lead ruthenium oxide (PbRu2O6) (P-31m, trigonal) / r²SCAN / computed minimum vertical gap between the valence and conduction bands 0.98 eV
FeCrO4(OH) (P-1) / r²SCAN / formation enthalpy -1.61 eV/atom
MgAl2Te4 (P-42m) / r2SCAN+rVV10 / cell volume per atom 32.0 Å³/atom
CuSeCN (P6_3mc, hexagonal) / r²SCAN / formation enthalpy 0.26 eV/atom
thorium manganese hydride (ThMn2H6) (Imm2, orthorhombic) / r²SCAN / formation enthalpy -0.26 eV/atom
iron oxide (FeO2) (P2_1/c, monoclinic) / r2SCAN+U / net magnetic moment μ 0.00 Bohr magnetons per atom
NbVSe4 (P-6m2), double counting: fixed, kelvin: 600 / PBEsol+DMFT at 600 K with a fixed double counting, paramagnetic / energy gap from paramagnetic DMFT 0.0 eV / DMFT mass enhancement 1/Z 1.5 / Sommerfeld parameter γ per f.u. in dynamical mean-field theory (DMFT) 25.1 mJ/(mol K²) / largest long-lived local moment along one axis in paramagnetic DMFT 0.7 Bohr magnetons / largest DMFT instantaneous local moment m_inst along the spin quantisation axis 1.90 Bohr magnetons
RhSbTe (P2_13, cubic) / PBE / D_calc 8.60 g/cc / energy above the convex hull of competing phases -55 meV per atom / cohesive energy of the solid 4.10 eV/atom [expt.: RhSbTe (pyrite type): density 8.96 g/cm³ (298 K, X-ray density)]
NaMn2CrO6 (C2/m) / r2SCAN+rVV10 / formation enthalpy -2.17 eV/atom
Cs2Tl3I6Br (P4mm, tetragonal) / r2SCAN+rVV10 / net magnetic moment μ 0.00 Bohr magnetons per atom
sodium lanthanum beryllium nitride (NaLaBe4N4) (I4/mcm, tetragonal) / r2SCAN+rVV10 / formation enthalpy -1.19 eV/atom
MgMnSi2O6 (C2) / r2SCAN+U / formation enthalpy -2.92 eV/atom
C7H8S2 (P1, triclinic) / r2SCAN+D4 / lattice energy UL 73.5 kJ mol⁻¹
thulium platinum silicide (Tm6PtSi2) (P-62m, hexagonal) / r²SCAN / cell volume per atom 23.8 Å³/atom
Hf3ZrOs5Sn (R-3m) / r²SCAN / cell volume per atom 17.1 Å³/atom
A15 V3Ge (Pm-3n, cubic) / r²SCAN (remark: the magnetic order is undecided) / largest local moment 0.12 Bohr magnetons / magnetic polarization J 0.11 T / absolute DOS spin polarization at EF 33 % / energetic preference for ferromagnetism over the lowest-lying alternative ordering 2 meV per magnetic atom
thallium indium chloride (Tl3InCl6) (R-3, rhombohedral) / HSEsol / net magnetic moment μ 0.00 Bohr magnetons per atom
lanthanum gold silicide (LaAuSi) (P-6m2, hexagonal) / r²SCAN / cell volume per atom 23.5 Å³/atom
barium zinc fluoride (Ba2ZnF6) (Fm-3m, cubic) / HSE06 / formation enthalpy -3.44 eV/atom
cerium iridium silicide (CeIr3Si2) (Imma, orthorhombic) / PBE / cell volume per atom 16.6 Å³/atom [expt.: volume 16.33 Å³/atom (diffraction)]
intermetallic LiZrIrPb (F-43m, cubic) / r²SCAN / formation enthalpy -0.60 eV/atom
cesium nickel oxide (CsNiO2) (Cmcm, orthorhombic) / r2SCAN+rVV10 / formation enthalpy -1.34 eV/atom
sodium osmium oxide (Na5OsO6) (C2/m, monoclinic) / r²SCAN / cell volume per atom 11.8 Å³/atom
KMnGaAs2 (I-4m2) / r²SCAN / formation enthalpy -0.58 eV/atom